First-principles data

Task: estimate the HSE result for KLuO$_2$ (potassium lutetium oxide) [P6$_3$/mmc, No. 194].
Answer: lattice constant a 3.383 Å, c-axis length 12.41 Å, crystal density 6.646 g/cm^3, ⟨d$_{NN}$⟩ 2.388 Å and smallest interatomic separation 2.261 Å

Task: estimate the GGA-PBEsol result for BaZrO$_3$ (barium zirconium oxide) [I4/mcm, No. 140].
Answer: computed largest eigenvalue gap in the neighborhood of the Fermi level 3.264 eV and computed energy separation between the highest filled and lowest empty states 3.264 eV
When BaZrO3 (Pm-3m) is measured, the band gap is 4.93 eV (powder, diffuse reflectance).

Task: estimate the GGA-PBEsol result for substitutional Cr on the Mg site (site 1 of 2) in Mg$_3$V$_2$O$_8$ (magnesium vanadium oxide) [Cmce, No. 64] (1 in 6).
Answer: substitutional energy 2.8 eV

Task: estimate the r2SCAN+rVV10 result for a neutral missing O atom (site 2 of 2) in CoO$_6$Pb$_2$Te [C2/m, No. 12] (30-atom cell).
Answer: computed largest eigenvalue gap in the neighborhood of the Fermi level 1.263 eV and computed energy separation between the highest filled and lowest empty states 1.263 eV

Task: estimate the HSE result for substitutional Al on the Si site in Mg$_2$N$_4$SiSn [I$\bar{4}$2m, No. 121] (1 in 5) (remark: doubtful: it includes the strain energy of another functional's geometry).
Answer: substitutional energy 2.5 eV

Task: estimate the HISS result for a two-dimensional (2D) nanosheet of Ga$_5$In$_3$S$_4$Se$_4$ [Pm, No. 6] (1 layer) (remark: doubtful).
Answer: electron affinity χ 3.8 eV

Q: What does GGA-PBEsol give for KNaTaNbO6 [Pmmm]?
A: The average volume per atom is 12 Å³/atom.

Q: What does v2-sregTM give for the (1 1 0) face of Mg$_4$TiPt$_5$ intermetallic [P4/mmm, No. 123] (8.3 Å film)?
A: The computed band gap E$_g$ is 0.0 eV.